Simulation summary

Calculations on Li2GaAlO4 [C2/m] with PBE0@PBE yield a computed energy gap of 7.0 eV.
Calculations on SnNb2CGe2 [#119] with r²SCAN+rVV10 yield a computed energy gap of 0.0 eV.
Calculations on PtSnS [#198] (sheared by +3.38% between the [110] and [001] axes) with DFT (LDA) yield a computed energy gap of 0.5 eV.
With DFT-PBEsol, we obtain for PtSnWSe6 [#156] (at a pressure of 1 GPa) a computed energy gap of 0.0 eV.
With DFT-PBE, we obtain for NbWTe4 [#31] ((100) plane strained biaxially by +1.2%) a computed energy gap of 0.0 eV.
With SCAN, we obtain for FeCoF4 [#65] (-1.6% [010] uniaxial strain) a computed energy gap of 0.3 eV.
With GW (G₀W₀@PBE), we obtain for antifluorite dirubidium sulfide [#225] (at a pressure of 2 GPa) a computed energy gap of 3.9 eV.
With HSE06@PBE, we obtain for MgBr2 [R-3m] a computed energy gap of 5.6 eV. Experiment gives MgBr2 (P-3m1) a band gap of 8.2 eV.
With r²SCAN+SOC, we obtain for Ge3Si [#8] a computed energy gap of 0.5 eV.
With LDA (VWN), we obtain for YNbCoAu [Amm2] (at 12 GPa) a computed energy gap of 0.0 eV.
Calculations on Sc2GaN3 [P-3m1] (on the lattice of Sc2InN3) with DFT-HSE06 yield a computed energy gap of 2.0 eV.
Calculations on MnCoNi2 [#25] ((001) plane strained biaxially by -4.5%) with DFT-PBEsol yield a computed energy gap of 0.0 eV.
With DFT (LDA), we obtain for dialuminum trisulfide [#167] a computed energy gap of 2.3 eV. Experiment gives Al2S3 (α, P61) a band gap of 4.1 eV (300 K).
Calculations on In4AlAs5 [#160] with optB88-vdW yield a computed energy gap of 0.0 eV.
Calculations on NiAs-type molybdenum mononitride [#194] ((11-20) plane strained biaxially by -1.5%) with DFT-PBE yield a computed energy gap of 0.0 eV. As measured, unstrained MoN (P63mc) has a band gap of 0 eV (a metal, no gap).
Calculations on Y2ScInN4 [C2/m] with DFT (LDA) yield a computed energy gap of 0.9 eV.
Calculations on Pb4SSe3 [#25] with GW (G₀W₀@PBE) (remark: doubtful: the step to a band edge, which was taken from another method's bands, may not hold here) yield a computed energy gap of 0.5 eV.
With DFT-HSE06, we obtain for Hg3SeTe2 [#156] (in the Cd3SeTe2 lattice) a computed energy gap of 0.0 eV.
With r²SCAN+D3(BJ), we obtain for InGa7Se8 [#156] (sheared by +2.4% between the [1-100] and [0001] axes) a computed energy gap of 1.3 eV.
With DFT-PBE, we obtain for TaNb5N6 [#8] ((001) plane strained biaxially by +1.5%) a computed energy gap of 0.0 eV.
With rSCAN, we obtain for MgZn3O4 [Cm] a computed energy gap of 1.8 eV. When MgZn3O4 (alloy, P63mc) is measured, the band gap is 3.83 eV (film, optical absorption).
Calculations on InAlN2 [#156] ((0001) plane strained biaxially by +0.5%) with DFT-PBE yield a computed energy gap of 0.9 eV. As measured, Al0.5In0.5N (alloy, wurtzite, P63mc) has an optical gap of 2.56 eV (film, sputtered on sapphire, degenerate n-type 10^20-10^21 cm-3, Burstein-Moss shifted).
Calculations on rutile TiO2 [P42/mnm] (-0.75% biaxial strain in the (001) plane) with HSEsol yield a computed energy gap of 3.4 eV. Measurements on unstrained TiO2 (rutile, P42/mnm) find a band gap of 3.03 eV (direct forbidden).
With PBE0@PBE, we obtain for α-gallium(III) phosphate [#152] a computed energy gap of 7.1 eV. In experiments on GaPO4 (P3121), the band gap is 7.1 eV.
With RPBE, we obtain for an isolated sheet of GeAs2STe3 a computed energy gap of 0.2 eV.
With DFT-PBE, we obtain for RuIn3 [#136] (-3% [110] uniaxial strain) (remark: doubtful: the gap is so narrow that the bands may be crossed or inverted) a computed energy gap of 0.1 eV.
With DFT-PBEsol, we obtain for Cu5Zn [#164] ((11-20) plane strained biaxially by -2.4%) a computed energy gap of 0.0 eV.
Calculations on B1 lanthanum monophosphide with DFT-HSE06 yield a computed energy gap of 0.0 eV.
Calculations on GeSn3O4 [#8] (at a pressure of 2 GPa) with HSE06@PBE yield a computed energy gap of 2.0 eV.
With DFT-PBE, we obtain for Ba4Hf3ZrO10S2 [#99] ((001) plane strained biaxially by -1%) a computed energy gap of 2.4 eV.
With HSE06@PBE, we obtain for Al3B5N8 [#8] (-1% [100] uniaxial strain) a computed energy gap of 4.6 eV.
With SCAN, we obtain for TaCr5N6 [P-6m2] (at 6 GPa) a computed energy gap of 0.0 eV.